Calculated properties

Calculations on Ti3Sn2O10 [Cmm2] with HSE06 yield a theoretical smallest valence-to-conduction band separation at the same k-point of 3.40 eV.

Experimentally, Ba2YTaO6 (Fm-3m) has a band gap of 4.6 eV (powder, diffuse reflectance). Calculations on Ba2YTaO6 (barium yttrium tantalate) [I4/m] with HSE06 yield a theoretical smallest valence-to-conduction band separation at the same k-point of 5.08 eV.

With r2SCAN, we obtain for CdGa2SnAs4 [I-42m] a theoretical smallest valence-to-conduction band separation at the same k-point of 0.22 eV.

Calculations on Be4Te3Se [I-42m] with HSE06 yield a theoretical smallest valence-to-conduction band separation at the same k-point of 2.76 eV.

With HSE06, we obtain for double perovskite Ca2TiSiO6 a theoretical smallest valence-to-conduction band separation at the same k-point of 4.08 eV.

Calculations on Mg2SnGeN4 [Pmn21] with HSE06 yield a theoretical smallest valence-to-conduction band separation at the same k-point of 2.73 eV and a theoretical band gap with SOC of 2.73 eV.

With HSE06, we obtain for Ag2AlBO4 [I-4] a theoretical smallest valence-to-conduction band separation at the same k-point of 2.87 eV.

With HSE06, we obtain for KH2AsO4 (monopotassium arsenate) [Fdd2] a theoretical smallest valence-to-conduction band separation at the same k-point of 6.08 eV.